Calculated properties

r2SCAN gives the (110) tetragonal RuTa4 surface (I4/m, no. 87) (thickness t = 10.2 Å) a mean nearest-neighbour distance of 2.718 Å, a z_max − z_min of the slab's atomic positions of 8.828 Å and a shortest interatomic distance d_min of 2.619 Å.

HSE06 predicts that a neutral vacant Ba site in rhombohedral Pd6Ba2GeAs (R-3m, no. 166) (cell size N_atoms = 30) has an average DOS within approximately ±0.4 eV of the Fermi level of 0.262 states/eV per atom.

r2SCAN predicts that La3RhIn4 (Im-3m) has a ΔE_f of -0.28 eV atom⁻¹.

HSE06 gives Al substituting for Si in tetragonal SnMg2SiN4 (I-42m, no. 121) (1-in-5 replacement) a computed largest energy gap near the Fermi level of 2.588 eV and a computed occupied-unoccupied gap of 0.000 eV.

MACE-MPA-0 (machine-learned potential) predicts that a neutral Y vacancy (site 2 of 2) in Y3Ni7Ge4 (C2/m) (28-atom cell, from the pure elements) has a formation energy E_f of 3.73 eV.

r2SCAN gives the (110) cubic CoIrTiSi surface (F-43m, no. 216) (thickness t = 8.3 Å) (remark: not the ground state) a surface energy σ of 2.07 J/m².

EAM (force field) predicts that orthorhombic Ni8Pd6PtFe (Cmmm, no. 65) has a volume per atom of 12.8 Å^3/atom.

PET-OMat-S (machine-learned potential) gives monoclinic Co3RhRu (Cm, no. 8) a volume per atom of 12.0 Å^3/atom.

r2SCAN+rVV10 gives a neutral vacant Cl site in rhombohedral K5F4Cl (R-3m, no. 166) (cell size N_atoms = 40) a total magnetic moment per cell of 1 Bohr magnetons and a largest atomic spin magnetic moment of 0.017 Bohr magnetons.

r2SCAN gives Y6P5Bi (C2/m) a volumetric mass density of 5.119 g/cm3, a mean nearest-neighbour distance of 2.817 Å, a lattice parameter along the a axis of 7.100 Å, a lattice parameter b of 12.28 Å, a c lattice constant of 7.083 Å and a conventional unit-cell parameter β of 109.5 deg.

HSE06 gives a neutral vacant La site in cubic Co4LaCa (F-43m, no. 216) (cell size N_atoms = 24) (remark: doubtful: the cells may be in different spin or electronic states, so their differences needn't come from the stated change) an average DOS within approximately ±0.4 eV of the Fermi level of 0.404 states/eV per atom, a degree of spin polarisation around E_F of -42.52 %, a total magnetic moment per cell of 22.59 Bohr magnetons and a largest atomic spin magnetic moment of 1.865 Bohr magnetons.

DD-PBE0 predicts that N substituting for O (site 2 of 6) in orthorhombic TaScMgO5 (Amm2, no. 38) (1-in-30 replacement) has a computed occupied-unoccupied gap of 3.126 eV, a total magnetic moment per cell of 1 Bohr magnetons and a largest atomic spin magnetic moment of 0.662 Bohr magnetons.

LDA predicts that H substituting for O (5-fold site) in tetragonal Sr3SiO5 (P4/ncc, no. 130) (1-in-20 replacement) (remark: doubtful: the moment doesn't fit the electron count, so bands are partly filled on this k-mesh) has a total magnetic moment per cell of 0.773 Bohr magnetons and a largest atomic spin magnetic moment of 0.048 Bohr magnetons.

TASK predicts that monoclinic PbMgBr4 (P2/m, no. 10) (remark: doubtful) has an electron effective mass of 1.59 m₀.

r2SCAN gives trigonal CrMoC2 (P-3m1, no. 164) a lattice parameter along the a axis of 5.663 Å and a c lattice constant of 5.451 Å.

r2SCAN gives Cs2NaCrF6 (Fm-3m) a largest atomic spin magnetic moment of 2.562 Bohr magnetons.

LDA gives a film with its surfaces parallel to the (0001) planes of AuCo2Sc4 (~14 Å thick, indexed on the ordered crystal's axes, outermost Sc replaced by Zr) an average DOS within approximately ±0.2 eV of the Fermi level of 0.687 states/eV per atom.

PBEsol predicts that Pd substituting for Ge in α-quartz GeO2 (1-in-9 replacement) has a computed occupied-unoccupied gap of 0.510 eV.

PBEsol predicts that Hf substituting for Ti (next to 2 C and 4 N) in monoclinic Nb2Ti3CN4 (C2/m, no. 12) (x_Hf = 11.1%) has an average DOS within approximately ±0.4 eV of the Fermi level of 0.390 states/eV per atom.

HSE06 gives N substituting for As (6-fold site) in WAs2 (C2/m) (1 in 24) a substitution energy of 2.01 eV.

As measured, undoped SrO (Fm-3m) has a band gap of 5.7 eV. vdW-DF-cx gives Rb substituting for Sr in rocksalt SrO (1-in-16 replacement) a computed largest energy gap near the Fermi level of 3.277 eV and a computed occupied-unoccupied gap of 0.000 eV.

MACE-MPA-0 (machine-learned potential) gives TaWCr2 (Fm-3m) a bulk elastic modulus of 284 GPa.

rVV10 gives a sheet of ZrSnS3Se (Pmn21) (2 layers) a cleavage energy E_cl of 0.37 J/m².

PBEsol gives the (100) tetragonal MgLiBN2 surface (I-4m2, no. 119) (thickness t = 3.8 Å) an ionisation energy of 4.78 eV.